When ZnSnO3 in C2/m is calculated with MACE-MPA-0 (machine-learned potential), the volume is 12.8 Å³/atom.
When ordered Sn0.5Ge0.5Se2 in P21/c is calculated with MACE-MPA-0 (machine-learned potential), the volume is 27.4 Å³/atom.
When Na4PdPtAs4 in C2/m is calculated with PET-OMat-S (machine-learned potential), the volume is 23.0 Å³/atom.
When HfSn2N4 in P21/m is calculated with DFT (r2SCAN), the volume is 16.4 Å³/atom.
We ran DFT (PBE) on ordered MgSe0.25Te0.75 in P3m1 and found that its volume is 32.5 Å³/atom.
When In2AlPAs2 in Cm is calculated with DFT (PBEsol), the volume is 25.3 Å³/atom.
We ran r2SCAN+D3(BJ) on MgBiSbO6 in P42nm and found that its volume is 11.8 Å³/atom.
Experimentally, SrFe2As2 (I4/mmm) has a volume of 19.04 Å³/atom (diffraction). When SrFe2As2 in I4/mmm is calculated with DFT (PBE) (remark: doubtful), the volume is 18.4 Å³/atom.
In the lab, Li (Fm-3m) shows a volume of 21.35 Å³/atom (diffraction). We ran SCAN on Li in Fm-3m and found that its volume is 20.9 Å³/atom.
When Al5Cu4Ni in C2/m is calculated with DFT (PBE), the volume is 13.9 Å³/atom.
When ordered GaSe0.5S0.5 in P3m1 is calculated with PBE+D3(BJ), the volume is 22.9 Å³/atom.
We ran DFT (PBE) on Rh2CdGe3 in Fmm2 and found that its volume is 17.0 Å³/atom.
In the lab, LaAlO3 (Pm-3m) shows a volume of 11.08 Å³/atom (diffraction). When cubic LaAlO3 is calculated with DFT (PBEsol), the volume is 10.7 Å³/atom.
When HfTiSe2Te2 in Pm is calculated with rev-vdW-DF2, the volume is 25.9 Å³/atom.
We ran Stillinger-Weber (force field) on Hg3Zn3Se3Te2S in P31m and found that its volume is 26.7 Å³/atom.
As measured, ZnS (F-43m) has a volume of 19.09 Å³/atom (diffraction). When zinc-blende ZnS in F-43m is calculated with DFT (PBEsol), the volume is 19.2 Å³/atom.
Measurements on WP2 (C2/m) find a volume of 14.60 Å³/atom (diffraction). We ran PET-MAD-S 1.6 (machine-learned potential) on monoclinic WP2 and found that its volume is 14.7 Å³/atom.
Experimentally, CuI (F-43m) has a volume of 27.74 Å³/atom (diffraction). We ran DFT (PBEsol) on γ-CuI in F-43m and found that its volume is 26.1 Å³/atom.
We ran DFT (PBEsol) on Sr3ZrTi2O9 in P-3m1 and found that its volume is 12.6 Å³/atom.
We ran rigid-ion Morse (force field) on β-Al2TiO5 in Cmcm (remark: doubtful: it relaxed to a cell whose proportions differ from the given one's by over 8%) and found that its volume is 10.2 Å³/atom.
When BaPtSi3 in I4mm is calculated with DFT (PBEsol), the volume is 19.2 Å³/atom.
When CaCd3F8 in Pm-3m is calculated with PET-OMat-S (machine-learned potential), the volume is 13.9 Å³/atom.
When SrCa3Hf2Sn2O12 in P-4 is calculated with DFT (PBEsol), the volume is 12.8 Å³/atom.
We ran PET-MAD-S 1.6 (machine-learned potential) on In3GaAsN3 in Pm and found that its volume is 17.0 Å³/atom.
In the lab, SrNbO3 (Pnma) shows a volume of 13.07 Å³/atom (diffraction). We ran DFT (r2SCAN) on SrNbO3 in R-3m and found that its volume is 13.2 Å³/atom.
We ran PBEsol+D3(BJ) on In4GaSb3As2 in Cm and found that its volume is 30.2 Å³/atom.
As measured, FeSiO3 (Pbca) has a volume of 10.94 Å³/atom (diffraction). We ran PET-OMat-S (machine-learned potential) on C2/c clinoferrosilite (FeSiO3) and found that its volume is 11.8 Å³/atom.
In the lab, BiTaO4 (Pnna) shows a volume of 13.72 Å³/atom (diffraction). We ran DFT (PBEsol) on BiTaO4 in Pmn21 and found that its volume is 14.0 Å³/atom.
Experimentally, NiSi2 (Fm-3m) has a volume of 13.17 Å³/atom (diffraction). When CaF2-type NiSi2 is calculated with DFT (PBE), the volume is 13.5 Å³/atom.
When HfZrGeSi3N8 in Pm is calculated with PET-MAD-S 1.6 (machine-learned potential), the volume is 12.4 Å³/atom.
When Hf2Al in I4/mcm is calculated with PET-OMat-S (machine-learned potential), the volume is 20.4 Å³/atom.
We ran DFT (PBE) on GaAl2BN4 in Aem2 and found that its volume is 9.6 Å³/atom.